First-principles data

Crystal & Space group & System & Theory & Remark & Result & measured \\
\hline
cubic NaBaNbBiO6 & F-43m & - & revPBE & - & density of states N(E) averaged over approximately E_F ± 0.2 eV 0.178 states/eV per atom & - \\
KFe2As2 & I4/mmm & - & WC & - & calculated bandgap 0.00 eV & band gap 0 eV (a metal, no gap) \\
BaPbHf2O6 & Pmm2 & +2.4% uniaxial strain along [001] & HSE06@PBE & - & calculated minimum direct band gap 5.104 eV & - \\
monoclinic ZrCo2NiGe4 & Pm & - & RPBE & doubtful: it includes the strain energy of another functional's geometry & formation enthalpy -0.14 eV/atom & - \\
BAs & - & ultrathin sheet & GGA-PBEsol & - & ionisation energy 4.97 eV & - \\
monoclinic TiPtS4 & P2/m & - & GGA-PBE & - & calculated bandgap 0.23 eV & - \\
rhombohedral TiCr3O6 & R3 & - & PET-OMat-S (machine-learned potential) & - & B_0 151 GPa & - \\
monoclinic Cu2H2OS & Pm & biaxial ε_∥ = -0.8%, (001) plane & HSEsol & - & calculated minimum direct band gap 1.333 eV & - \\
cubic BaZrO3 & Pm-3m & - & PBE0 & - & calculated bandgap 5.30 eV & band gap 5.0 eV (perovskite, powder, optical spectroscopy) \\
CdInS2Cl & P2/m & - & DFT-LDA & - & mean atomic volume 22.6 Å³ per atom & - \\
monoclinic Ta2Nb2TiC5 & Cm & - & GGA-PBE & - & mean atomic volume 11.1 Å³ per atom & - \\
paraelectric hexagonal YMnO3 & - & - & GGA-PBE & - & calculated density 4.999 g/cm^3; average nearest-neighbour interatomic distance 1.999 Å; lattice constant a 3.606 Å; unit cell dimension c 11.32 Å; average of the 5 shortest interatomic distances from the Mn site 1.999 Å & YMnO3 (hexagonal, P63cm): density 5.14 g/cm³ (single crystal) \\
Zr2CSn MAX phase & - & biaxial ε_∥ = +0.75%, (0001) plane & revTPSS & - & density of states N(E) averaged over approximately E_F ± 0.2 eV 0.389 states/eV per atom & - \\
Hf3NbO8 & Amm2 & - & revTPSS & doubtful: it includes the strain energy of another functional's geometry & formation enthalpy -3.21 eV/atom & - \\
W & Im-3m & - & PBE+SOC & - & density of states N(E) averaged over approximately E_F ± 0.2 eV 0.434 states/eV per atom; average electron speed at the Fermi level 7.667 10⁵ m/s & - \\
cubic Si4Ge3C & P-43m & - & GFN1-xTB (tight binding) & - & mean atomic volume 19.5 Å³ per atom & - \\
orthorhombic CaGa2S4 & Cccm & - & GGA-PBEsol & - & lattice constant a 5.969 Å; lattice parameter b 9.980 Å; unit cell dimension c 10.03 Å; calculated density 3.421 g/cm^3; average nearest-neighbour interatomic distance 2.368 Å; shortest center-to-vertex distance in the Ca coordination polyhedron 2.951 Å & - \\
gamma-InSe & R3m & pressurized to 4.5 GPa & PBE+D3(BJ) & - & lowest zone-center optical phonon frequency (negative if imaginary) 42.81 cm-1 & - \\
tetragonal Si5C3Ge2 & I-4m2 & biaxial ε_∥ = -3%, (001) plane & GFN1-xTB (tight binding) & - & density of states N(E) averaged over approximately E_F ± 0.2 eV 0.167 states/eV per atom & - \\
trigonal TaWCN & P3m1 & - & DFT-LDA & - & density of states N(E) averaged over approximately E_F ± 0.4 eV 0.279 states/eV per atom & - \\
monoclinic Ag2Cu3NiSn2 & Pm & biaxial ε_∥ = -1.2%, (001) plane & AM05 & - & density of states N(E) averaged over approximately E_F ± 0.2 eV 0.336 states/eV per atom & - \\
wurtzite BN & - & uniaxial strain ∥ [1-100]: +2.4%, transverse dimensions constant & GFN1-xTB (tight binding) & - & m_h* (harmonic average over directions) 0.993 mₑ; total energy per atom referenced to zero strain 9.209 meV per atom; uniaxial stress σ (positive in tension) 20.38 GPa & - \\
rhombohedral InSbNi2O6 & R3 & - & GGA-PBE & - & calculated minimum direct band gap 0.363 eV & - \\
tetragonal InSc2AlN4 & P-4m2 & - & r2SCAN0 & doubtful: the k-points may have missed a band edge, or a crossing of bands & calculated bandgap 3.94 eV & - \\
tetragonal YSiGeNbS8 & I-4m2 & -3% biaxial strain in (001), no Poisson relaxation & HSE06@PBE & - & calculated bandgap 1.87 eV & - \\
rhombohedral BP & R-3m & - & GGA-PBE & - & elastic stiffness coefficient c33 395.2 GPa; elastic stiffness coefficient c44 141.0 GPa; Poisson's ratio from the Hill-averaged bulk and shear moduli 0.128; hardness (Vickers, empirical estimate) 23.86 GPa; isotropic aggregate V_P 11.22 km/s; polycrystalline shear wave velocity 7.331 km/s & BP (F-43m): Poisson's ratio 0.19; BP (sphalerite, F-43m): microindentation hardness 37 GPa (low-temperature form) \\
rhombohedral RbNbN2 & R-3m & - & GGA-PBE & without LO-TO splitting & highest-frequency Γ mode without LO–TO splitting 617 cm-1 & - \\
orthorhombic Sb2Se3 & Pnma & biaxial ε_∥ = +2.25%, (100) plane & PBE+D3(BJ) & - & electron effective mass m* 0.30 mₑ & unstrained Sb2Se3 (Pnma): electron mass 2.2 m_e \\
monoclinic Ge3Si7 & Cm & -2.4% axial strain in the [010] direction & Tersoff (force field) & - & mean atomic volume 20.5 Å³ per atom & - \\
triclinic Cs2Li2SiO4 & P-1 & biaxial ε_∥ = -1.2%, (100) plane & HSE06@PBE & - & calculated minimum direct band gap 5.670 eV & - \\
AlB2-type YB2 & P6/mmm & - & GGA-PBEsol & - & ρ × λ (directional average) 11.20 10⁻¹⁶ Ω m²; in-plane ρ_0 × λ (⊥ c) 10.15 10⁻¹⁶ Ω m²; c-axis resistivity scaling figure of merit (ρ_0λ) 14.13 10⁻¹⁶ Ω m²; Poisson's ratio from the Hill-averaged bulk and shear moduli 0.145; isotropic aggregate V_P 8.656 km/s; polycrystalline shear wave velocity 5.579 km/s & - \\
cubic Pb2SnTiO6 & Fm-3m & - & LDA+U & - & mean atomic volume 12.7 Å³ per atom & - \\